{"formula": "Hf₃N₂Ti", "sg": "Amm2, No. 38", "xc": "PBEsol+DMFT at 600 K with a fixed double counting", "magnetic ions' share of the states at the poorer edge of the gap by DMFT, taken as 0 if there is no gap or a wide band sets it [%]": 0.00}
{"formula": "C₂NbZr", "sg": "R3̄m, No. 166", "xc": "r²SCAN", "magnetic moment [μB per atom]": 0.00}
{"formula": "BaGeNi", "sg": "Pnma, No. 62", "xc": "r²SCAN", "bulk modulus [GPa]": 46}
{"formula": "2H-MoTe₂", "xc": "r2SCAN+rVV10", "volume [Å³ per atom]": 25.7, "experiment": "volume 24.96 Å³/atom (diffraction)"}
{"formula": "RhSr₂", "sg": "Fm3̄m, No. 225", "xc": "r²SCAN", "volume [Å³ per atom]": 32.2}
{"formula": "Ge₄V₅", "sg": "Pnma, No. 62", "xc": "GGA-PBEsol", "remark": "the magnetic order is undecided", "magnetic moment [μB per atom]": 0.05}
{"formula": "CCo₃DyNi", "sg": "P6/mmm, No. 191", "xc": "r²SCAN", "remark": "4f moments left out; the magnetic order is undecided", "magnetic moment [μB per atom]": 0.33}
{"formula": "ferrite (Fe)", "case": "(411) face", "xc": "r²SCAN", "surface energy [J/m²]": 2.58, "experiment": "Fe (Im-3m): mean surface energy 2.17 J/m²"}
{"formula": "Bi2O2(SO4)", "sg": "C2/c", "case": "(10-1) surface", "xc": "r²SCAN", "surface energy [J/m²]": 0.43}
{"formula": "Co₂Re(210) slab", "sg": "Fd3̄m, No. 227", "xc": "r²SCAN", "surface energy [J/m²]": 3.11}
{"formula": "MgCN2", "sg": "R-3m", "xc": "derived from diffusion Monte Carlo on cohesion (with LDA's fixed nodes) and from the RPA on formation and cohesion (on r2SCAN's orbitals)", "shortfall of the RPA's cohesive energy [eV per atom]": 0.26}
{"formula": "Sb₃Sn₃Ti₁₀(101̄2) slab", "sg": "P6̄2m, No. 189", "xc": "GGA-PBEsol", "surface energy [J/m²]": 1.40}
{"formula": "O₅Sn₂Zn", "sg": "Cmcm, No. 63", "xc": "r²SCAN", "density [g/cm³]": 6.08, "energy above competing phases [meV/atom]": 85, "cohesive energy [eV/atom]": 4.50}
{"formula": "Cs₂MnO₈Sn₃", "sg": "R3m, No. 160", "xc": "HSE", "calculated least direct gap [eV]": 2.16, "density [g/cm³]": 5.24, "energy above competing phases [meV/atom]": -9}
{"formula": "B₂Mg₃Rh₅", "sg": "P4/mbm, No. 127", "xc": "r²SCAN", "magnetic moment [μB per atom]": 0.00}
{"formula": "B₉Ba₃O₁₈Sc", "sg": "P6₃/m, No. 176", "xc": "r²SCAN", "bulk modulus [GPa]": 62}
{"formula": "HgLiPS₄(100) slab", "sg": "I4̄, No. 82", "xc": "r²SCAN", "ionization energy [eV]": 6.32}
{"formula": "orthoferrite SmFeO3", "sg": "Pnma", "xc": "r2SCAN+rVV10", "formation energy [eV per atom]": -2.85, "experiment": "formation enthalpy -1355 kJ/mol (298.15 K, solid-state electrochemical cells and DSC)"}
{"formula": "ZnMn3O7", "sg": "R-3", "xc": "r²SCAN", "calculated least direct gap [eV]": 2.18}
{"formula": "CuRu3O12", "sg": "R3c", "xc": "r2SCAN+U", "remark": "the magnetic order is undecided", "largest atomic moment [μB]": 0.15, "magnetisation [T]": 0.039}
{"formula": "Gd2IrHg", "sg": "Fm-3m", "case": "(331) surface", "xc": "r2SCAN+rVV10", "surface energy [J/m²]": 1.17}
{"formula": "Magnéli phase O₉V₅", "xc": "HSE", "band gap by HSE06 [eV]": 0.83, "experiment": "band gap 0.2 eV"}
{"formula": "Al₂MgN₄Si", "sg": "I4̄2m, No. 121", "xc": "r2SCANh", "volume [Å³ per atom]": 10.4}
{"formula": "Al₄C₄Si", "sg": "P6₃mc, No. 186", "xc": "G₀W₀@r2SCAN", "calculated excess of the least direct gap over the band gap by G0W0, before the exciton [eV]": 0.71}
{"formula": "Ca₆Co₃FeO₁₂", "sg": "C2, No. 5", "xc": "r2SCAN+U", "bulk modulus [GPa]": 145}
{"formula": "Mg₂Ni₉O₁₃", "sg": "Cm, No. 8", "xc": "r²SCAN", "shear modulus [GPa]": 74, "Young's modulus [GPa]": 196}
{"formula": "Cr3Si-type Mo₃Si", "xc": "r2SCAN+DMFT at 600 K with a fixed double counting, paramagnetic", "paramagnet's gap by DMFT [eV]": 0.0, "mass enhancement by DMFT": 1.09, "instantaneous local moment by DMFT [μB]": 1.728, "lasting local moment by DMFT [μB]": 0.00, "experiment": "band gap 0 eV (a metal, no gap)"}
{"formula": "Heusler Co₂GaHf", "xc": "r2SCAN+DMFT at 600 K with a fixed double counting", "magnetic ions' share of the states at the poorer edge of the gap by DMFT, taken as 0 if there is no gap or a wide band sets it [%]": 0.00}
{"formula": "Sc2SnSb", "sg": "Cmcm", "xc": "phonons alone in r2SCAN, at 300 K", "mean free path of electrons at 300 K in r2SCAN [nm]": 10.0}
{"formula": "n = 3 Ruddlesden–Popper O₁₀Sr₄Ti₃", "xc": "r2SCAN+U+rVV10", "bulk modulus [GPa]": 167}
{"formula": "Br₃KMg", "sg": "Pnma, No. 62", "xc": "HSE", "calculated band gap [eV]": 5.13}
{"formula": "AlIn₂PS₃", "sg": "Cm, No. 8", "xc": "HSE", "calculated least direct gap [eV]": 2.03, "calculated band gap with spin-orbit coupling [eV]": 1.84}